| Formula | Space group | Case | Method | Remark | Result | lab value |
|---|---|---|---|---|---|---|
| Ti<sub>4</sub>Ga<sub>3</sub> | P6/mmm, no. 191 | - | SCAN+rVV10 | - | volume per atom 15.4 A^3/atom | - |
| Lu6TeS12 | R-3 | - | HSE | doubtful | calculated bandgap energy 0.34 eV | - |
| TaNb5Ru2 | I4/mmm | - | PET-OMat-S (machine-learned potential) | - | lowest optical phonon frequency at Γ (imaginary shown as negative) 119.9 1/cm | - |
| RuTiAl | I4mm, no. 107 | [110], [001] shear strain component = +2.25% | PBEsol+DMFT | - | calculated bandgap energy 0.00 eV | - |
| Na<sub>2</sub>CdSnS<sub>4</sub> | I-4, no. 82 | - | LDA | - | calculated bandgap energy 1.89 eV | - |
| HfAlSe | P4/nmm, no. 129 | - | SCAN | - | volume per atom 19.0 A^3/atom | - |
| Hf<sub>3</sub>CN | R3m, no. 160 | - | r²SCAN | - | phonon-limited in-plane resistivity ρ<sub>ab</sub> at 300 K 65.21 uOhm cm; c-axis electron-phonon resistivity at 300 K 63.06 uOhm cm; electron-phonon coupling constant λ 0.643; average distance an electron travels between collisions at 300 K 3.318 nm | - |
| ZnGeSe<sub>2</sub> | R3m, no. 160 | - | LDA | - | volume per atom 22.6 A^3/atom | - |
| BeCu2GeSe4 | I-42m | - | HSE | - | formation enthalpy -0.48 eV per atom | - |
| ordered BeS<sub>0.5</sub>Se<sub>0.5</sub> | I-42d, no. 122 | under uniaxial strain of -0.8% in the [100] direction | GGA-PBEsol | - | volume per atom 15.4 A^3/atom | - |
| InAl<sub>3</sub>N<sub>3</sub>As | R3m, no. 160 | +1.5% isotropic strain within the (0001) plane | HSE | - | near-Fermi-level density of states (DOS, window half-width ≈ 0.2 eV) 0.073 states/eV per atom; average in-plane stress (tensile positive) 3.759 GPa | - |
| cadmium selenide | Fm-3m, no. 225 | at 2 GPa | GGA-PBEsol | - | volume per atom 21.8 A^3/atom | CdSe (P63mc) at ambient pressure: volume = 28.05 Å³/atom (diffraction) |
| KIrS<sub>2</sub> | R-3m, no. 166 | - | GGA-PBEsol | - | formation enthalpy -0.47 eV per atom | - |
| Na2Li2BaP2 | R-3m | - | r2SCAN+D3(BJ)-ATM | - | calculated min. direct gap 1.697 eV | - |
| Pd<sub>2</sub>AgSn<sub>2</sub> | P-3m1, no. 164 | - | PET-OMAD-S (machine-learned potential) | - | G<sub>Hill</sub> 24.33 GPa; VRH-averaged elastic modulus E 67.71 GPa; elastic stiffness coefficient c<sub>11</sub> 130.0 GPa; elastic stiffness coefficient c<sub>12</sub> 96.92 GPa; elastic stiffness coefficient c<sub>13</sub> 71.91 GPa; elastic stiffness coefficient c<sub>33</sub> 201.9 GPa | - |
| Mo2CuAl | P4/mmm | - | HSE03 | - | lowest optical phonon frequency at Γ (imaginary shown as negative) 142.6 1/cm | - |
| kotulskite (PdTe) | P63/mmc | -1.5% uniaxial strain along [0001] | HISS | - | lowest optical phonon frequency at Γ (imaginary shown as negative) 75.20 1/cm | - |
| BaPO<sub>3</sub> | C2/m, no. 12 | - | HSE | - | volume per atom 13.6 A^3/atom | - |
| 4H-tin(IV) sulfide | - | [0001], [1-100] shear strain component = +5.4% | rVV10 | - | calculated bandgap energy 0.81 eV | unstrained SnS2 (4-layer polytype, P63mc): band gap = 2.22 eV (optical absorption) |
| ordered Mg<sub>0.75</sub>Hg<sub>0.25</sub>Te | P-43m, no. 215 | at 4 GPa | rMGGAC | - | calculated bandgap energy 2.41 eV | - |
| Ir<sub>2</sub>NiSi<sub>6</sub> | P-3m1, no. 164 | at the lattice parameters of Co<sub>2</sub>NiSi<sub>6</sub> | LDA | - | near-Fermi-level density of states (DOS, window half-width ≈ 0.2 eV) 0.207 states/eV per atom | - |
| Cs<sub>2</sub>ZrBrCl<sub>5</sub> | Cm, no. 8 | - | WC | doubtful | m<sub>h</sub>* (harmonic average over directions) 2.683 m_e | - |
| MgPbSn<sub>4</sub>Se<sub>3</sub>S<sub>3</sub> | P2/m, no. 10 | - | GGA-PBEsol | - | bulk elastic modulus 53 GPa | - |
| Rb<sub>2</sub>AuBr | R-3m, no. 166 | - | TPSS | - | m<sub>h</sub>* (harmonic average over directions) 3.406 m_e | - |
| In<sub>2</sub>Ga<sub>3</sub>P<sub>3</sub>As<sub>2</sub> | R3m, no. 160 | - | HLE16 | - | electron effective mass m* 0.07 m_e | - |
| ScCd2BiO6 | R3 | on the lattice of ScZn2BiO6 | r2SCAN+D3(BJ)-ATM | without LO-TO splitting | highest optical phonon frequency at Γ 785 1/cm | - |
| CdZn<sub>3</sub>Se<sub>3</sub>Te | Pmm2, no. 25 | under uniaxial strain of -1.2% in the [010] direction | r2SCAN-L | - | volume per atom 25.7 A^3/atom | - |
| chalcopyrite ZnSnAs2 | I-42d | +1% biaxial strain in the (001) plane, other dimensions held | HSE | without LO-TO splitting | highest optical phonon frequency at Γ 229 1/cm | - |
| ZrSn<sub>2</sub>Te<sub>6</sub> | C2/m, no. 12 | - | rVV10 | - | lowest optical phonon frequency at Γ (imaginary shown as negative) 27.18 1/cm | - |
| In<sub>2</sub>GaAlP<sub>4</sub> | Cm, no. 8 | -3.6% biaxial strain in (100), no Poisson relaxation | HSE | - | calculated bandgap energy 1.72 eV | unstrained Al0.25Ga0.25In0.5P (alloy, F-43m): band gap = 2.25 eV (disordered alloy, at direct-indirect crossover composition) |
| Cd<sub>7</sub>S<sub>5</sub>Te<sub>2</sub> | R3m, no. 160 | - | PET-MAD-S 1.6 (machine-learned potential) | - | volume per atom 27.9 A^3/atom | - |
| YInSc<sub>2</sub>Ga<sub>2</sub>N<sub>6</sub> | Cm, no. 8 | - | r²SCAN | - | calculated bandgap energy 2.06 eV | - |